Compound  Symmetry  Theory  Remark  ΔHf [eV per atom]  lab value
HfMn  Pm-3m, no. 221  AM05  doubtful: the cell isn't fully relaxed  -0.13  -
ordered In₀.₅Ga₀.₅S  P-6m2, no. 187  PET-OMAD-S+D3(BJ) (machine-learned potential)  -  -0.64  -
TaNb₂N₃  Cm, no. 8  DFT (PBEsol)  -  -1.37  -
Hf₂CSi  Imm2, no. 44  MACE-MPA-0 (machine-learned potential)  -  -0.25  -
ordered WS₁.₅Te₀.₅  P3m1, no. 156  r2SCAN+rVV10  doubtful: it includes the strain energy of another functional's geometry  -0.68  -
NaFeMnO4  Imma  DFT (PBE)  not the ground state  -1.51  -
W₇Nb  P-4m2, no. 115  DFT (r2SCAN)  -  0.09  -
ditungsten nitride  R-3m, no. 166  LAK  doubtful: it includes the strain energy of another functional's geometry  -0.01  W2N (face-centred cubic, Fm-3m): formation enthalpy = -17.2 kcal/mol
InB₂PAs₂  P3m1, no. 156  DFT (r2SCAN)  -  0.06  -
HgInGaTe₄  Aem2, no. 39  DFT (PBEsol)  -  -0.25  -
SnSi3CGe3  Cm  LAK  doubtful: it includes the strain energy of another functional's geometry  0.25  -
W₂MoSi₆  Immm, no. 71  DFT (PBE)  -  -0.38  -
alpha-PbO2-type titanium dioxide  -  DFT (LDA)  doubtful: it includes the strain energy of another functional's geometry  -3.37  TiO2 (rutile, P42/mnm): formation enthalpy = -944.18 kJ/mol (298 K)
LaIr₃B₂  P6/mmm, no. 191  DFT (PBEsol)  -  -0.66  -
aluminum selenide  Cc, no. 9  DFT (r2SCAN)  doubtful: it includes the strain energy of another functional's geometry  -1.00  formation enthalpy = -569 kJ/mol, or -1.18 eV/atom (298 K, thermochemical tables)
Y3Sc2AlN6  P3m1  DFT (r2SCAN)  doubtful: it includes the strain energy of another functional's geometry  -1.86  -
Al₆PAs₅  Pm, no. 6  DFT (PBEsol)  -  -0.45  -
ordered Hf₀.₅Ti₀.₅Si₂  P2/c, no. 13  MACE-MPA-0 (machine-learned potential)  -  -0.49  -
ZnSnO₂  P4/nmm, no. 129  DFT (LDA)  doubtful: it includes the strain energy of another functional's geometry  -1.28  -
HfTaV2Si4  Pmmm  PET-MAD-S 1.6 (machine-learned potential)  -  -0.25  -
niobium arsenide  I4₁md, no. 109  PW91  doubtful: it includes the strain energy of another functional's geometry  -0.69  -
Mo₃VSe₄Te₄  Cm, no. 8  r2SCAN+rVV10  -  -0.51  -
Sc₂PBr₃  P4/mmm, no. 123  MACE-MPA-0 (machine-learned potential)  -  -1.40  -
BNbC₂  P3m1, no. 156  DFT (r2SCAN)  -  0.52  -
Zr₇N₄O₈  P-1, no. 2  DFT (PBEsol)  -  -2.87  -
SrAlSnH  P3m1, no. 156  PET-OMAD-S (machine-learned potential)  -  -0.48  -
D03 Fe₃Ga  -  MS2  doubtful: it includes the strain energy of another functional's geometry  -0.08  -
ordered InTe₀.₅Se₀.₅  Cm, no. 8  DFT (LDA)  doubtful: it includes the strain energy of another functional's geometry  -0.36  -
NiCo₂B  Pnma, no. 62  DFT (PBEsol)  -  -0.23  -
Sn3Si5  P3m1  PET-OMat-S (machine-learned potential)  -  0.20  -
CrNbSe₄  Cmmm, no. 65  MACE-MPA-0 (machine-learned potential)  -  -0.51  -
Zr₃SiO₈  Amm2, no. 38  SevenNet-l3i5 (machine-learned potential)  -  -2.95  -